* tetragonal Br1 Cd1 F2 K1 [P4/mmm, no. 123]: vdW-DF-cx volume per atom 22 Å³ per atom
* orthorhombic S1 Sn1 Te1 [I2₁2₁2₁, no. 24], under uniaxial strain of -3% in the [100] direction: DFT-HSE06 volume per atom 35 Å³ per atom
* greenockite (cadmium monosulfide), (0001) biaxial strain, ε = +4.5%: Stillinger-Weber (force field) volume per atom 27 Å³ per atom [lab value: unstrained CdS (P63mc): volume 25.12 Å³/atom (diffraction)]
* NiGaP [F-43m]: r2SCAN+rVV10 volume per atom 14 Å³ per atom
* cubic Nb1 Re2 V1 [Fm3̄m, no. 225]: DFT-HSE06 volume per atom 15 Å³ per atom
* cubic Au1 Cu1 Mg1 Sn1 [F4̄3m, no. 216]: BEEF-vdW volume per atom 19 Å³ per atom
* ScAgCuZn [F-43m]: rMS-RPBEl volume per atom 16 Å³ per atom
* orthorhombic O1 V2 Zr1 [Cmmm, no. 65]: PET-OMat-S (machine-learned potential) volume per atom 15 Å³ per atom